First-principles data

Measurements on MoO3 (Pnma) find a = 13.855, b = 3.699, c = 3.962 Å (diffraction, on the paper's own axes). Within r²SCAN, α-molybdenum trioxide [Pnma, No. 62] is found to have a lattice constant a of 14.433 Å, a lattice constant b of 3.674 Å and a lattice constant c of 3.922 Å. Experiment gives Ga2O3 (C2/m) a = 4.982, c = 13.433 Å (298 K, on the paper's own axes). monoclinic gallium oxide was studied in optB88-vdW, where its lattice constant a equals 12.386 Å, its lattice constant b equals 3.077 Å, its lattice constant c equals 5.864 Å and its cell angle β equals 103.73 degrees. As measured, KAg2PS4 (I-42m) has a = 6.647, c = 8.169 Å (diffraction). KAg$_2$PS$_4$ [I$\bar{4}$2m, No. 121] was studied in PBE0, where its lattice constant a equals 6.619 Å and its lattice constant c equals 8.452 Å. In experiments on NbFe2 (P63/mmc), a = 4.834 Å (MgZn2 type). Within vdW-DF3-opt2, C14 Laves phase NbFe$_2$ is found to have a lattice constant a of 4.728 Å and a lattice constant c of 7.792 Å. Measurements on GaN (F-43m) find a = 4.5 Å (zincblende, 298 K). zinc-blende GaN [F-43m] was studied in PBE0, where its lattice constant a equals 4.497 Å. When NdFeO3 (Pnma) is measured, a = 5.579 Å (polycrystal, 295 K, powder XRD, on the paper's own axes). neodymium orthoferrite (NdFeO$_3$) was studied in r2SCAN+D3, where its lattice constant a equals 5.597 Å, its lattice constant b equals 7.744 Å and its lattice constant c equals 5.433 Å. CsBiGeS4 [P21/c] was studied in r2SCAN+rVV10, where its lattice constant a equals 6.543 Å, its lattice constant b equals 6.847 Å, its lattice constant c equals 18.995 Å and its cell angle β equals 111.41 degrees. In experiments on LuPt3 (Pm-3m), a = 4.027 Å (X-ray powder diffraction). L12 LuPt$_3$ was studied in PBEsol, where its lattice constant a equals 4.027 Å. Experiment gives CdCl2 (R-3m) a = 3.854 Å (CdCl2 type). CdCl$_2$ (cadmium chloride) [R$\bar{3}$m, No. 166] was studied in rVV10, where its lattice constant a equals 3.894 Å and its lattice constant c equals 17.291 Å. As measured, Li (Im-3m) has a = 3.491 Å (bcc, 0 K). Within r2SCANh, Li (lithium) [Im$\bar{3}$m, No. 229] is found to have a lattice constant a of 3.477 Å. As measured, Nb5Si3 (I4/mcm) has a = 10, c = 5.07 Å (β, W5Si3 type). Within r²SCAN, Nb$_5$Si$_3$ (pentaniobium trisilicide) [I4/mcm, No. 140] is found to have a lattice constant a of 6.586 Å and a lattice constant c of 11.882 Å. In the lab, La2MgTiO6 (P21/c) shows a = 5.564 Å (powder XRD, on the paper's own axes). double perovskite lanthanum magnesium titanate was studied in AM05, where its lattice constant a equals 5.528 Å, its lattice constant b equals 5.587 Å, its lattice constant c equals 9.579 Å and its cell angle β equals 125.13 degrees. Experiment gives CsAuI3 (I4/mmm) a = 8.284, c = 12.092 Å (tetragonal distorted perovskite, powder X-ray diffraction). tetragonal CsAuI3 perovskite [I4/mmm] was studied in PBEsol, where its lattice constant a equals 8.144 Å and its lattice constant c equals 11.928 Å. Measurements on RuGa (Pm-3m) find a = 3.01 Å (CsCl type). B2 RuGa was studied in PBEsol, where its lattice constant a equals 2.991 Å. In experiments on BiTaO4 (Pnna), a = 5.638, b = 11.773, c = 4.961 Å (diffraction, on the paper's own axes). Within rev-vdW-DF2, BiTaO4 [Pnna] is found to have a lattice constant a of 5.687 Å, a lattice constant b of 11.805 Å and a lattice constant c of 4.997 Å. In the lab, MnS (F-43m) shows a = 5.61 Å (zincblende, red form). beta-manganese sulfide [F$\bar{4}$3m, No. 216] was studied in r2SCAN+D4, where its lattice constant a equals 5.515 Å. In the lab, PdS2 (Pbca) shows a = 5.46, b = 5.541, c = 7.531 Å (powder, on the paper's own axes). Within revPBE+D3, orthorhombic PdS2 [Pbca] is found to have a lattice constant a of 5.604 Å, a lattice constant b of 5.637 Å and a lattice constant c of 6.460 Å. In the lab, TmAs (Fm-3m) shows a = 5.719 Å (NaCl structure). rock salt thulium arsenide [Fm$\bar{3}$m, No. 225] was studied in RPBE, where its lattice constant a equals 5.794 Å. Measurements on ZrCl2 (R3m) find a = 3.38 Å (3-layer polytype). Within PBE0, 3R-zirconium dichloride is found to have a lattice constant a of 3.386 Å and a lattice constant c of 22.313 Å. BaAl4Se7 [Pc] was studied in HSE06, where its lattice constant a equals 7.684 Å, its lattice constant b equals 6.588 Å, its lattice constant c equals 14.887 Å and its cell angle β equals 120.92 degrees. In experiments on PdIn (Pm-3m), a = 3.246 Å (CsCl type). Within BLYP, PdIn [Pm$\bar{3}$m, No. 221] is found to have a lattice constant a of 3.390 Å. KAg$_2$SbS$_3$ [P$\bar{1}$, No. 2] was studied in r2SCANh, where its lattice constant a equals 6.797 Å, its lattice constant b equals 9.427 Å, its lattice constant c equals 10.999 Å, its cell angle α equals 91.18 degrees, its cell angle β equals 92.85 degrees and its cell angle γ equals 90.22 degrees. Within MS2, CaTiSiO5 [C2/c] is found to have a lattice constant a of 6.578 Å, a lattice constant b of 8.695 Å, a lattice constant c of 7.044 Å and a cell angle β of 113.88 degrees. As measured, Cs2CdGe3Se8 (P212121) has a = 7.705, b = 12.682, c = 17.821 Å (293 K, diffraction, on the paper's own axes). Within r²SCAN, Cs$_2$CdGe$_3$Se$_8$ [P2$_1$2$_1$2$_1$, No. 19] is found to have a lattice constant a of 7.789 Å, a lattice constant b of 13.163 Å and a lattice constant c of 18.028 Å.